Cu2SnBr3Cl3 in R3 was studied in HSE, where its calculated least direct gap equals 1.88 eV and its density equals 3.70 g/cm³.
TlAsO2 in Cc was studied in r²SCAN+rVV10, where its calculated least direct gap equals 3.39 eV.
MnSb2S4 in Pnma was studied in r²SCAN+rVV10, where its calculated least direct gap equals 1.14 eV.
When NiI2 (P-3m1) is measured, the band gap is 1.65 eV (film, 1 layer, 5 K, scanning tunnelling spectroscopy). Within HSE, CdCl2-type NiI2 is found to have a calculated least direct gap of 2.52 eV.
Ba2SbI in Fd-3m was studied in HSE, where its calculated least direct gap equals 1.50 eV.
In the lab, CsBF4 (barite type, Pnma) shows a density of 3.305 g/cm³. Within HSE, CsBF4 in P63mc is found to have a calculated least direct gap of 9.29 eV, a density of 3.06 g/cm³ and an energy above competing phases of 18 meV/atom.
Within HSE, RuBi4Br2 in C2/m is found to have a calculated least direct gap of 1.01 eV.
Pb3HgS4 in Amm2 was studied in GGA-PBEsol, where its calculated least direct gap equals 0.50 eV.
Within HSE, NaGaTe2 in I4/mcm is found to have a calculated least direct gap of 1.04 eV.
Within HSE, CeCdV2O8 in I-4m2 is found to have a calculated least direct gap of 3.26 eV.
LiCuS in P4/nmm was studied in HSEsol, where its calculated least direct gap equals 2.33 eV, its density equals 4.14 g/cm³ and its energy above competing phases equals 11 meV/atom.
alfredopetrovite (Al2(SeO3)3·6H2O) was studied in HSE, where its calculated least direct gap equals 6.42 eV.
KMn2SnO6 in Ama2 was studied in r²SCAN+rVV10, where its calculated least direct gap equals 1.20 eV.
Within HSE, SeBr4 in I-43m is found to have a calculated least direct gap of 3.12 eV.
Ba3BiI3 in Pm-3m was studied in GGA-PBE, where its calculated least direct gap equals 0.82 eV.
When SrAl2O4 (P21) is measured, the optical gap is 6.5 eV (onset of fundamental absorption in VUV spectra). Within HSE, SrAl2O4 in R-3 is found to have a calculated least direct gap of 5.34 eV.
LiAcSiO4 in Pbcn was studied in HSE, where its calculated least direct gap equals 6.48 eV, its density equals 6.22 g/cm³ and its energy above competing phases equals 38 meV/atom.
Cu4SiS4 in I-42m was studied in HSE, where its calculated least direct gap equals 2.39 eV and its density equals 4.33 g/cm³.
Within r²SCAN+rVV10, Li3(TeO3)(OH) in P-3m1 is found to have a calculated least direct gap of 4.51 eV.
Within HSE06+D3, CoMnSe2 in R3m is found to have a calculated least direct gap of 2.59 eV and a density of 4.92 g/cm³.
double perovskite Ba2MnMoO6 in Fm-3m was studied in HSE, where its calculated least direct gap equals 2.47 eV, its density equals 6.34 g/cm³ and its energy above competing phases equals -27 meV/atom.
Within vdW-DF3-opt2, MoO2Cl2 in Fmm2 is found to have a calculated least direct gap of 2.14 eV.
Within HSEsol, Cs3Sn3SiCl13 in Pm is found to have a calculated least direct gap of 3.12 eV, a calculated band gap with spin-orbit coupling of 3.03 eV, a density of 2.83 g/cm³ and an energy above competing phases of 19 meV/atom.
LiTa(BO3)2 in R-3 was studied in r²SCAN, where its calculated least direct gap equals 4.59 eV.